| formula | space group | case | functional | remark | computed lowest direct bandgap [eV] | lab value |
|---|---|---|---|---|---|---|
| Ga2Al2As3Sb | No. 160 | (11-20) surface plane, 6.1 Å film | DFT-PBEsol | doubtful: the gap is so narrow that the bands may be crossed or inverted | 0.189 | - |
| zincblende GaP | No. 216 | (110) surface plane, 11.5 Å film | HSE06@PBE | - | 2.441 | bulk GaP (F-43m): smallest direct gap = 2.76 eV (300 K) |
| GeSc2Te4 | No. 119 | (100) surface plane, 8.9 Å film | HSE03 | - | 0.995 | - |
| SnSiGe2 | Fmm2 | (010) surface, 4.9 Å film, hydrogen-capped | PBE+D3 | - | 1.868 | - |
| TaNbO5 | No. 8 | (010) surface plane, 9.6 Å film | DFT-PBEsol | - | 1.972 | - |
| zincblende InN | - | - | DFT-HSE06 | - | 0.518 | band gap = 0.61 eV (zincblende, direct) |
| Hg5S3Te2 | No. 160 | (11-20) surface plane, 8.8 Å film | DFT-r2SCAN | - | 1.139 | - |
| epsilon-MoO3 | - | free-standing 2D crystal, 2 layers | rev-vdW-DF2 | - | 2.558 | MoO3 (orthorhombic alpha-MoO3, Pnma): smallest direct gap = 3.2 eV (nanostructure, diffuse reflectance spectroscopy) |
| PbBr2 | No. 64 | free-standing 2D crystal, 4 layers | DFT-HSE06 | - | 3.523 | bulk PbBr2 (Pnma): optical gap = 3.97 eV (8 K, polarized reflectance) |
| InGaSSe | No. 160 | free-standing 2D crystal, 1 layer | HSE06@PBE | - | 2.169 | - |
| In2GaN3 | No. 36 | (100) surface plane, 10.4 Å film | DFT (LDA) | - | 0.572 | - |
| beta-GaSe | - | - | rev-vdW-DF2 | - | 0.682 | smallest direct gap = 1.97 eV (powder, diffuse reflectance) |
| corundum-type In2S3 | - | (0001) surface plane, 11.7 Å film | PBE0@PBE | - | 2.389 | bulk In2S3 (β, I41/amd): smallest direct gap = 2.03 eV (300 K, optical) |
| PtS2 | No. 164 | free-standing 2D crystal, 4 layers | rVV10 | - | 0.990 | - |
| 2H-WTe2 | P63/mmc | sheet, 1 layer | DFT-PBE | - | 1.016 | - |
| HfSnO4 | Cmmm | (010) surface, 13.8 Å film | HSE06@PBE | - | 3.538 | - |